Calculated properties

PBEsol+DMFT predicts that ZrV₂N (#65) has a largest lasting magnetic moment of any d shell in the paramagnetic regime of 0.263 μ_B, a largest instantaneous d-shell magnetic moment of 1.839 μ_B and an effective mass enhancement of 1.276.

DFT (LDA) gives CaNi2Sb2O4Se2 (I4/mmm) a D(E) averaged from about 0.4 eV below to about 0.4 eV above EF of 0.498 states/eV per atom.

DFT-PBEsol gives K2ScH5 (P4/mmm) a calculated band gap of 2.03 eV.

DFT-HSE06 predicts that Ca₂ZnSb₂ (#12) (ε_biax = -1% in the (010) plane) has a V/N of 27.3 Å³ per atom.

vdW-DF-C09 predicts that Ir2NiCuAl6 (Amm2) has a D(E) averaged from about 0.2 eV below to about 0.2 eV above EF of 0.338 states/eV per atom.

DFT-HSE06 predicts that AgGaSe₂O₈ (#12) (remark: doubtful) has a hole conductivity effective mass (directional harmonic mean) of 3.338 m₀.

BLYP+D3 predicts that GeGaSbSe (P3m1) (remark: doubtful: it relaxed to a cell whose proportions differ from the given one's by over 8%) has a lowest ω_opt(Γ) (< 0 if imaginary) of 51.72 1/cm.

DFT-HSE06 gives Cu₂InSeS₂ (#9) (remark: doubtful: it includes the strain energy of another functional's geometry) a formation enthalpy of -0.43 eV per atom.

rSCAN predicts that FePbGe (#127) (remark: doubtful: it includes the strain energy of another functional's geometry) has a formation enthalpy of 0.29 eV per atom.

DFT-HSE06 predicts that B₂Al₂AsSb₃ (#42) has a calculated band gap of 0.43 eV.

GW (G₀W₀@HSE06) gives SiCl4 (I-43m) (at 0.5 GPa) a calculated band gap of 9.43 eV.

DFT-r2SCAN gives Sn₂Sb₂Te₃S₂ (#8) a cell length a of 13.70 Å, a lattice parameter b of 6.011 Å, a cell length c of 9.626 Å, a calculated density of 5.381 g/cc, a mean distance to the closest neighbouring atom of 2.754 Å and an angle β between the conventional lattice vectors a and c of 133.8 degrees.

DFT (LDA) predicts that Ti₃Cu₄ (#139) (ε_biax = -1.2% in the (001) plane) has a magnetic moment per atom of 0.03 μB per atom.

evGW0@r2SCAN gives SnSb₂Te₄ (#166) (-0.75% strain applied along the [11̄00] axis) a calculated band gap of 0.41 eV.

DFT (LDA) gives wurtzite ZnS (P63mc) (+2.4% shear strain between [1-100] and [11-20]) an average electron effective mass of 0.17 m₀. Experiment gives unstrained ZnS (P63mc) an electron mass of 0.28 m_e (experimental value quoted from Madelung's 1992 compilation).

PBE0-1/3 predicts that CaSbTe₃ (#148) has a calculated Eg^dir of 2.763 eV.

BLYP gives MnAuLi (#107) (moments aligned in the same direction) a magnetic moment per atom of 1.33 μB per atom.

DFT-r2SCAN gives SrInAlSe₄ (#125) a hole conductivity effective mass (directional harmonic mean) of 0.845 m₀.

DFT-HSE06 predicts that potassium pentafluoromanganate(III) (K₂MnF₅) (#123) (remark: not the ground state) has a maximum local spin moment of 3.764 μ_B.

DFT-PBEsol predicts that MgPbSSe (R3m) (-2.4% uniaxial strain along [0001]) (remark: doubtful) has a static dielectric constant κ of 38.2.

PET-OMat-S (machine-learned potential) gives Ti₃Nb₂Ru₃ (#65) a lowest ω_opt(Γ) (< 0 if imaginary) of 146.8 1/cm.

PET-OMat-S (machine-learned potential) predicts that L10 FeNi₂Ga (#139) has a bulk modulus K of 163 GPa.

DFT-HSE06 predicts that Nb3Mo2WC2N4 (Cm) has a V/N of 10.4 Å³ per atom.

r2SCAN+D3(BJ) gives GaSe3 (Cmcm) a D(E) averaged from about 0.2 eV below to about 0.2 eV above EF of 0.348 states/eV per atom.